formula	space group	system	functional	remark	magnetic moment [μB per atom]	lab value
NiFe	P-6m2, hexagonal	-	vdW-DF-C09	-	1.59	Fe0.5Ni0.5 (alloy, Fm-3m): saturation moment per atom = 1.65 μB (magnetisation)
CrF3	R-3c, rhombohedral	-	r2SCAN	-	0.75	-
Fe2Si	I4/mmm, tetragonal	(001) surface, film thickness 4.4 Å	PBEsol	-	1.35	-
Ni2CoFeB2	Fmm2, orthorhombic	(110) surface, film thickness 3.6 Å	LDA	-	0.67	-
TiCrN2	P4/mmm, tetragonal	-	PBEsol	-	0.59	-
Co3Ta	-	(0001)-oriented slab, ~10 Å thick, outermost Co replaced by Ag	PBEsol	-	0.10	-
rock-salt MnO	Fm-3m	(110) surface, 9.4 Å film	PW91	not the ground state	2.36	-
SnMnCa	P4/nmm, tetragonal	-	PBEsol	not the ground state	1.24	-
MnLi2O2F	Cc, monoclinic	(010) surface, film thickness 8.7 Å	PBEsol	-	0.67	-
Cu3Co2	Immm, orthorhombic	(001) surface, film thickness 6.1 Å	PBE	-	0.66	-
PtCoFe2	Immm, orthorhombic	(010) surface, film thickness 6.4 Å	PBE	-	2.00	-
AlRhCo	P3m1, trigonal	(11-20) surface, film thickness 6.7 Å	AM05	-	0.49	-
CoRuGeSi	P2_1, monoclinic	(001) surface, film thickness 4.7 Å	PBEsol	-	0.25	-
IrCo2Ag	Pmmm	-	PBEsol	doubtful	0.92	-
Eu3Zn6As5P	P31m	-	PBEsol	-	1.39	-
Ni4ErY3Sb4	P-43m, cubic	-	PBEsol	-	0.23	-
MnCdCl4	-	two-dimensional (2D) nanosheet	PBEsol	-	0.83	-
PdCoFe14	Pm-3m, cubic	-	WC	-	2.29	-
L12 PdFe3	Pm-3m, cubic	(111) surface, film thickness 8.6 Å	WC	-	2.19	-
CrWSr2O6	P4/mmm, tetragonal	-	SCAN	-	0.26	-
Cu3Au-type Pt3V	-	(111) surface, film thickness 6.7 Å	PBE	-	0.26	-
NbTiN2	P-6m2, hexagonal	(11-20) surface, film thickness 5.9 Å	PBE	-	0.10	-
β-Co	-	(001) surface, film thickness 3.5 Å	LDA	-	1.75	-
AlCo2Ir	Immm, orthorhombic	(010) surface, film thickness 8.2 Å	PBE	-	0.83	-
CsCl-type PdMn	-	(110) surface, film thickness 8.7 Å	PBEsol	not the ground state	2.25	-
HoBi	Fm-3m	(001) surface, 6.3 Å film	PBE+U	doubtful: the cell isn't fully relaxed	1.95	-
B2 CoBe	-	(110) surface, film thickness 10.9 Å	PBEsol	-	0.25	-
CuCo	P-6m2, hexagonal	(11-20) surface, film thickness 4.9 Å	PBEsol	-	0.86	-
CuCoO4	Cmmm, orthorhombic	(100) surface, film thickness 12.1 Å	PBEsol	-	0.24	-
CrAuO2	R-3m, rhombohedral	-	vdW-DF-C09	-	0.75	-
Rh	-	(111)-oriented slab, ~11 Å thick, outermost Rh replaced by Ni	PW91	-	0.30	-
Ag2ReCl6	R-3, rhombohedral	two-dimensional (2D) nanosheet, 1-layer slab	vdW-DF-C09	-	0.33	-